When CaAs₃ (No. 12) is calculated with r²SCAN, the magnetic moment per atom is 0.0 μB/atom. We ran GGA-PBEsol on KSCN (No. 46) and found that its magnetic moment per atom is 0.0 μB/atom. We ran r2SCAN+rVV10 on Cu₂HgSiTe₄ (No. 25) and found that its magnetic moment per atom is 0.0 μB/atom. When LiMgPt₂Sb₂ (No. 115) is calculated with r²SCAN, the magnetic moment per atom is 0.0 μB/atom. We ran r²SCAN on La₃AlO₆ (No. 36) and found that its magnetic moment per atom is 0.0 μB/atom. We ran r²SCAN on AgAlGe (Ama2) and found that its magnetic moment per atom is 0.0 μB/atom. When Li₂BaPb (No. 216) is calculated with r²SCAN, the magnetic moment per atom is 0.0 μB/atom. We ran r2SCAN+rVV10 on Hg4H2ClF2 (P-1) and found that its magnetic moment per atom is 0.0 μB/atom. We ran r2SCAN+rVV10 on Zr₃AuN (No. 140) and found that its magnetic moment per atom is 0.0 μB/atom. When Ca2TiO4 (Pbam) is calculated with HSE, the magnetic moment per atom is 0.0 μB/atom. When ThHSe (No. 129) is calculated with r2SCAN+rVV10, the magnetic moment per atom is 0.0 μB/atom. We ran r²SCAN on SrNb2O6 (P21/c) and found that its magnetic moment per atom is 0.0 μB/atom. We ran r2SCAN+rVV10 on GeBr (P-3m1) and found that its magnetic moment per atom is 0.0 μB/atom. When sulvanite Cu₃NbSe₄ is calculated with r2SCAN+rVV10, the magnetic moment per atom is 0.0 μB/atom. We ran r²SCAN on Nb3ReRu2 (P-3m1) and found that its magnetic moment per atom is 0.0 μB/atom. We ran r2SCAN+rVV10 on Ba₂CdZn (No. 225) and found that its magnetic moment per atom is 0.0 μB/atom. When BaCdTi₂O₆ (No. 146) is calculated with r²SCAN, the magnetic moment per atom is 0.0 μB/atom. We ran r2SCAN+D4 on GaSeCl (No. 58) and found that its magnetic moment per atom is 0.0 μB/atom. When RhCd₂ (No. 123) is calculated with GGA-PBE, the magnetic moment per atom is 0.0 μB/atom. We ran optB86b-vdW on SbI₂F₆ (No. 69) and found that its magnetic moment per atom is 0.0 μB/atom. When MoSi2-type OsAl₂ is calculated with r²SCAN, the magnetic moment per atom is 0.0 μB/atom. When CrSBr (F-43m) is calculated with r2SCAN+rVV10, the magnetic moment per atom is 1.0 μB/atom. Measurements on CrSBr (orthorhombic layered van der Waals, Pmmn) find a saturation moment per atom of 0.9167 μB (single crystal, in a saturating field, magnetization). When Al(SH)S (No. 6) is calculated with r2SCAN+D4, the magnetic moment per atom is 0.0 μB/atom. When SrSiO₂(OH)₂ (No. 43) is calculated with r²SCAN, the magnetic moment per atom is 0.0 μB/atom. When Bi₄SiTe₅ (No. 87) is calculated with r²SCAN, the magnetic moment per atom is 0.0 μB/atom. We ran r²SCAN on LiAgSe (No. 129) and found that its magnetic moment per atom is 0.0 μB/atom. We ran r2SCAN+rVV10 on Cs₂Ag₃BH₄ (No. 160) and found that its magnetic moment per atom is 0.0 μB/atom. We ran r²SCAN on LiSrN (P42/mmc) and found that its magnetic moment per atom is 0.0 μB/atom. When LaHg₂Si₂ (No. 139) is calculated with r²SCAN, the magnetic moment per atom is 0.0 μB/atom. We ran r²SCAN on Pt4Zn2Si (P4/mmm) and found that its magnetic moment per atom is 0.0 μB/atom. We ran r2SCAN+rVV10 on NaGaSn2 (C2221) and found that its magnetic moment per atom is 0.0 μB/atom. When Zr2Se3S (R-3m) is calculated with r²SCAN, the magnetic moment per atom is 0.0 μB/atom.